crystal	space group	system	method	remark	highest zone-center phonon [cm-1]	measured
Zn2Hg3SeTe4	Imm2	-	Stillinger-Weber (force field)	without LO-TO splitting	269	-
tetragonal ordered Sn0.1Si0.9	I-4m2	-0.5% uniaxial strain along [001]	GFN1-xTB (tight binding)	without LO-TO splitting	460	-
trigonal Si3H	P-3m1	-2% biaxial strain in the (0001) plane	DFT-LDA	without LO-TO splitting	2166	-
tetragonal In3PAs2	I-4m2	+3% biaxial strain in the (001) plane, other dimensions held	GGA-PBEsol	without LO-TO splitting	274	-
cubic ZrCd3	Pm-3m	-	GGA-PBE	without LO-TO splitting	161	-
tetragonal La2NiVO6	P4/mmm	-	PET-OMat-S (machine-learned potential)	without LO-TO splitting	714	-
zinc-blende boron phosphide	F-43m	-1.5% uniaxial strain along [111]	GGA-PBEsol	without LO-TO splitting	832	unstrained BP (zinc blende, F-43m): highest zone-centre phonon 794 cm⁻¹ (300 K, Raman scattering)
IrCuAl2	P3m1	-	SevenNet-0 (machine-learned potential)	without LO-TO splitting	417	-
tetragonal Mg4MnO5	I4/mmm	-	rigid-ion Morse (force field)	without LO-TO splitting	683	-
tetragonal NaMgAs	P4/nmm	+1.5% uniaxial strain along [001], other dimensions held	GGA-PBE	without LO-TO splitting	301	-
HfSeS	P-3m1	+3% biaxial strain in the (0001) plane	PBE+D3(BJ)	without LO-TO splitting	303	-
monoclinic ordered Mg0.25Zn0.75O	Cm	-2.4% biaxial strain in the (100) plane	GGA-PBEsol	without LO-TO splitting	563	-
trigonal MgNi2O3	P-3m1	-1% biaxial strain in the (0001) plane	rigid-ion Morse (force field)	without LO-TO splitting	725	-
rhombohedral bismuth oxyselenide	R-3m	-	PBE+D3	without LO-TO splitting	317	-
GaAl2PAs2	P3m1	-	GGA-PBE	without LO-TO splitting	397	-
trigonal ordered GaTe0.25Se0.75	P3m1	+2.4% uniaxial strain along [11-20]	r²SCAN+rVV10	without LO-TO splitting	302	-
Cd3Mg3SSe5	P3m1	-	MACE-MPA-0+D3(BJ) (machine-learned potential)	without LO-TO splitting	351	-
TaBiV2O10	P4	-	SevenNet-l3i5 (machine-learned potential)	without LO-TO splitting	927	-
rhombohedral LiVO2	R-3m	-3% uniaxial strain along [0001], other dimensions held	PET-OMAD-S (machine-learned potential)	without LO-TO splitting	623	-
tetragonal TiTaO4	I-4m2	-	CHGNet 0.3.0 (machine-learned potential)	without LO-TO splitting	435	-
trigonal ordered AlSe0.75S0.25	P3m1	-1% biaxial strain in the (0001) plane	PET-OMAD-S+D3(BJ) (machine-learned potential)	without LO-TO splitting	475	-
cubic MgTiAgTl	F-43m	-	PET-OMat-S (machine-learned potential)	without LO-TO splitting	209	-
InAlSb2	P3m1	-	revPBE	without LO-TO splitting	296	-
CaF2-type cobalt disilicide	-	-4.5% biaxial strain in the (001) plane	r²SCAN	without LO-TO splitting	399	-